Formula  Space group  System  lab value  Method  Volume [Å3/atom]
SnGeO4  P-42_1m  -  -  SevenNet-l3i5 (machine-learned potential)  11.2
BaZrNi10  P6/mmm  under biaxial strain of -2% in the (0001) plane  -  CHGNet 0.3.0 (machine-learned potential)  13.6
rock-salt bismuth monoselenide  -  under an applied pressure of 2 GPa  BiSe (Fm-3m) at ambient pressure: volume = 26.87 Å³/atom (diffraction)  DFT-PBE  28.3
zinc-blende TaN  F-43m  -  TaN (P6/mmm): volume = 11.31 Å³/atom (diffraction)  SevenNet-l3i5 (machine-learned potential)  13.5
Hf2Ti3B2C3  Cm  under biaxial strain of +0.5% in the (010) plane  -  DFT-PBE  11.9
Cs2SnCdI6  P4/m  under biaxial strain of -0.75% in the (100) plane  -  DFT-PBE  45.9
CaMn2PbO6  Amm2  -  -  PBE+U  12.1
MnS (manganese sulfide)  P4/nmm  under an applied pressure of 2 GPa  MnS (F-43m) at ambient pressure: volume = 21.95 Å³/atom (diffraction)  DFT-PBEsol  15.6
RuNbN2  I4_1/amd  -  -  DFT-PBEsol  10.1
Fe (iron)  I4/mmm  -  Fe (Im-3m): volume = 11.73 Å³/atom (diffraction)  DFT-PBE  10.8
MnGa2PbO6  R-3  under an applied pressure of 3 GPa  -  DFT-r2SCAN  11.6
Fe4Co3Pd  Im-3m  -  -  MACE-MPA-0 (machine-learned potential)  12.3
HfTi3O8  C2/m  under biaxial strain of +1% in the (100) plane  -  GFN1-xTB (tight binding)  9.8
HfVAlC  P-6m2  P3m1-ordered, unlike-pair fraction 0%  -  MACE-MPA-0 (machine-learned potential)  14.3
B-vanadium pentoxide  -  -  V2O5 (Pmmn): volume = 12.91 Å³/atom (diffraction)  PBEsol+U  10.1
Hf3SiO8  Cmmm  Pmmn ordering  -  SevenNet-0 (machine-learned potential)  11.5
BaCaTi2O6  Amm2  under biaxial strain of -0.5% in the (001) plane  -  PET-MAD-S 1.6 (machine-learned potential)  12.1
AgSn2Sb2  P-3m1  under an applied pressure of 2 GPa  -  DFT-PBE  24.9
CsLaTi2S6  P-6m2  under an applied pressure of 3 GPa  -  DFT-PBEsol  20.2
BeSbSe3  R-3  -  -  PET-OMAD-S+D3(BJ) (machine-learned potential)  20.6
Ba2SnTiO6  P4/mmm  -  -  DFT-PBE  13.9
tellurium-I  -  under biaxial strain of +1% in the (0001) plane  unstrained Te (P3121): volume = 33.94 Å³/atom (diffraction)  r²SCAN+D4  35.1
AgNi3In2  P-6m2  -  -  MACE-MPA-0 (machine-learned potential)  17.2
HfTiSi4  Amm2  under biaxial strain of -0.5% in the (010) plane  -  PET-OMAD-S (machine-learned potential)  14.8
oxyvanite (trivanadium pentoxide)  -  -  volume = 10.17 Å³/atom (diffraction)  DFT-PBEsol  10.0
In2GaN2As  Imm2  -  -  PET-OMAD-S (machine-learned potential)  17.5
MgCdZn2S4  Pm  -  -  PET-MAD-S 1.6 (machine-learned potential)  21.7
Mg2Cd6S3Se5  Cm  -  -  DFT-r2SCAN  26.9
Hf2ZrTiSi4  Pm  -  -  SevenNet-0 (machine-learned potential)  16.8
BaSrCr2O6  Fm-3m  under biaxial strain of +1% in the (001) plane  -  PET-OMat-S (machine-learned potential)  12.2
LaScSb2O6  R3m  -  -  SevenNet-0+D3(BJ) (machine-learned potential)  17.9
InGaCl2Br2  C2/m  -  -  rev-vdW-DF2  26.9